DFT results

MoReS2Se2 (space group R3m)
functional: PBE+D3(BJ)
density: 7.700 g/cm³
mean distance to the nearest neighbour: 2.438 Å
lattice constant a: 3.186 Å
lattice constant c: 37.11 Å
mean distance from the Mo site to its 6 nearest neighbours: 2.460 Å

Sr4AlNbO8 (space group C2/m)
functional: PBE
calculated smallest direct gap: 2.631 eV

Ga2NP (space group P-4m2)
functional: MACE-MPA-0 (machine-learned potential)
volume: 16 Å³ per atom

SnCd2ZnO4 (space group P3m1)
functional: PBEsol
energy of formation: -1.0 eV per atom

Pd3AlPb2Br2 (space group Imm2)
functional: rev-vdW-DF2
volume: 24 Å³ per atom

wurtzite zinc(II) sulfide (space group P63mc), B4-type starting model
functional: PBE
volume: 20 Å³ per atom
lab value: volume 19.81 Å³/atom (diffraction)

GeSi5N8 (space group I-4), +3% biaxial strain in the (100) plane
functional: r2SCAN
static permittivity: 9

cubic tungstic oxide, (001) biaxial strain, ε = +2%
functional: PBE
remark: without LO-TO splitting
top optical phonon: 540 cm⁻¹

germanium(IV) selenide (space group P-3m1)
functional: rev-vdW-DF2
remark: doubtful
energy relative to the Fdd2 structure: 75.50 meV/atom

Mn3CoNi4 (space group Cmmm)
functional: MACE-MPA-0 (machine-learned potential)
remark: doubtful: it relaxed to a cell whose proportions differ from the given one's by over 8%
energy of formation: 0.0 eV per atom

PtPd2Cd (space group C2/m), (100) biaxial strain, ε = +0.75%
functional: PBE
density of states within about 0.2 eV of the Fermi level: 0.850 states/eV per atom
mean Fermi velocity: 3.296 10⁵ m/s

WSiC2 (space group P63mc)
functional: r2SCAN+rVV10+SOC
energy of formation: 0.3 eV per atom

Na2CoPbO4 (space group C2/m)
functional: PBE
mean distance from the Pb site to its 6 nearest neighbours: 2.246 Å

Al2PAs (space group Pmn21)
functional: PBEsol
volume: 22 Å³ per atom

zincblende SiGe, +2% uniaxial deformation along [111]
functional: HSE06
calculated band gap: 1.0 eV
lab value: Si0.5Ge0.5 (alloy, amorphous): optical gap 1.45 eV (film, hydrogenated a-Si,Ge:H, about 50 at.% Ge, glow discharge, Tauc plot)

HfTiSi2 (space group P21/m)
functional: PBEsol
energy of formation: -0.9 eV per atom

YAl2Si2 (space group P-3m1), under an applied pressure of 4 GPa
functional: PBE
density of states at the Fermi level: 0.319 states/eV per atom

anti-NiAs-type niobium mononitride
functional: PBEsol
volume: 10 Å³ per atom
lab value: volume 10.55 Å³/atom (diffraction)

Sr2HfSnO6 (space group C2/m), under an applied pressure of 4.5 GPa
functional: PBE
volume: 13 Å³ per atom

NbMoN2 (space group Pmma)
functional: r2SCAN
remark: doubtful: it includes the strain energy of another functional's geometry
energy relative to the P-3m1 order with 25% unlike pairs: -9.096 meV/atom

Mn2CoPd (space group P4/mmm), +1% uniaxial deformation along [001]
functional: PBEsol
net moment: 2.2 μB per atom

CdGeNBi (space group P3m1)
functional: PBEsol
elastic constant C44: -1.22 GPa

β-Si3N4 (space group P63/m), -1.5% uniaxial strain along [0001]
functional: PBEsol
remark: doubtful
mean electron mass: 0.69 electron masses
lab value: Si3N4 (amorphous): electron mass 0.5 m_e (film, approximate value)

MgZnO2 (space group P4/mmm), -3% biaxial strain in the (001) plane
functional: GW (G₀W₀@PBE)
calculated band gap: 3.4 eV
lab value: Mg0.5Zn0.5O (alloy): band gap 4.5 eV (film)